Calculated properties

- ordered RbCl0.25Br0.75 (Pm-3m), +2.4% uniaxial strain along [110]: HSE06 calculated Eg 5.47 eV
- rhombohedral Al4C3 (R-3m), +3.6% shear strain between [0001] and [11-20]: HSE06 calculated lowest direct bandgap 2.848 eV, E_strain 5.358 meV per atom, tangential stress 4.173 GPa
- Cs2TeF4Cl2 (I4/mmm): TPSS (remark: doubtful: it includes the strain energy of another functional's geometry) E_f -2.12 eV per atom
- LaNi2Mg (R-3m), on the lattice of LaNi2In: PBEsol (remark: doubtful) intraband plasma frequency ωp (E ∥ c) 2.770 eV
- Zr4InO2Se (P-6m2): SevenNet-0 (machine-learned potential) volume per atom 16.3 A^3/atom
- CaYIrRh3 (R3m): PBEsol E_f -0.58 eV per atom
- Si6CSn2Ge3 (C2): r2SCAN (remark: doubtful: the gap is so narrow that the bands may be crossed or inverted) calculated lowest direct bandgap 0.087 eV
- GdAg2Si2 (I4/mmm): PBEsol ρ 7.901 g/cm^3, nearest-neighbor distance averaged over all atoms 2.564 angstrom, a-axis lattice constant 4.123 angstrom, lattice parameter c 10.61 angstrom, ⟨d⟩ from the Ag site to its 4 NNs 2.554 angstrom; vs measured: a = 4.151, c = 10.709 Å (diffraction)
- RbCa4P2As (P4/mmm): PET-OMat-S (machine-learned potential) lowest Γ-point phonon frequency excluding acoustic modes (imaginary reported as negative) -27.79 cm^-1
- W2ZnS4 (Fd-3m): PBEsol calculated Eg 0.00 eV
- Ga7P2Bi2Sb3 (R3m): r2SCAN+D3(BJ)-ATM E_f -0.15 eV per atom
- TiPt5P (P4/mmm): HSE06 electronic DOS in a window of about ±0.2 eV centered on the Fermi energy 0.403 states/eV per atom
- Ag2GeSSe2 (Cmc21): HSE06 volume per atom 24.8 A^3/atom
- Sc3GaSe4Te2 (C2): rev-vdW-DF2 (remark: doubtful: the cell and its end members may not have kept one structure) Sc2Se2Te–Ga2Se2Te mixing energy (Immm endmembers as reference) 49.92 meV per atom
- SrC2 (C2/m), on the lattice of CaC2: HSE06 nearest-neighbor distance averaged over all atoms 1.696 angstrom, ⟨d⟩ from the Sr site to its 9 NNs 2.726 angstrom
- Sr4AsBiO (I4mm): PBEsol (remark: without LO-TO splitting) maximum zone-center phonon frequency (no LO-TO splitting) 305 cm^-1
- Co3InN (Pm-3m): PET-OMat-S (machine-learned potential) (remark: without LO-TO splitting) maximum zone-center phonon frequency (no LO-TO splitting) 516 cm^-1
- BaIn2TeSe3 (C2): LAK calculated lowest direct bandgap 2.498 eV
- Zn4SSe2Te (I-42m): AM05+U lowest Γ-point phonon frequency excluding acoustic modes (imaginary reported as negative) 71.78 cm^-1
- Pt2AgGa (P4/mmm): PBEsol electronic DOS in a window of about ±0.2 eV centered on the Fermi energy 0.231 states/eV per atom, Fermi velocity averaged over the Fermi surface 10.51 10⁵ m/s, GH 58.41 GPa, modulus of elasticity (Hill average) 159.1 GPa, c11 291.3 GPa, c12 121.2 GPa
- BaSrIrNiO6 (F-43m): rev-vdW-DF2+SOC maximum local spin moment 1.621 μB, maximum absolute local orbital moment 0.108 μB
- NaKHgTe (F-43m): r2SCAN volume per atom 31.7 A^3/atom
- GaAl5P5As (Cm): r2SCAN (remark: without LO-TO splitting) maximum zone-center phonon frequency (no LO-TO splitting) 449 cm^-1
- CdHg3SSe3 (Pm): HSE06 E_f -0.39 eV per atom